| Crystal | Symmetry | Method | Remark | Theoretical band gap [eV] | observed |
|---|---|---|---|---|---|
| Cl3 H4 N1 Sn1 | No. 62 | HSE06 | - | 4.0 | - |
| Cl5 Cs1 Li3 Na1 | No. 38 | HSE06 | - | 6.4 | - |
| Al1 In1 O3 | No. 194 | HSE06 | - | 4.1 | - |
| Ag1 Nd3 S7 Si1 | No. 173 | HSE06 | 4f levels left out | 2.6 | - |
| Na1 Nb1 S2 | No. 194 | HSE06 | - | 1.1 | - |
| NaAu(IO3)4 | P1 | r²SCAN | - | 2.6 | band gap 2.6 eV |
| B4 Ca1 Mg6 Zr1 | No. 156 | PBEsol | - | 0.0 | - |
| TlInSiSe4 | I-4 | r2SCAN+rVV10 | - | 1.7 | - |
| Cl6 La1 Sn1 Tl1 | No. 143 | HSE06 | - | 3.9 | - |
| KHfS2 | R-3m | PBE | - | 0.0 | - |
| Ba1 Tl3 | No. 194 | r²SCAN | - | 0.0 | - |
| Ba1 Mg1 S4 Sn1 | No. 82 | HSE06 | - | 3.8 | - |